Computed values

epsilon-Fe<sub>3</sub>N, all spins aligned parallel
functional: WC
highest spin magnetic moment among all atomic sites: 1.860 μ_B
experimental value: Fe3N (P6322): ordered moment 2 μB (powder, for Fe, SQUID magnetometry)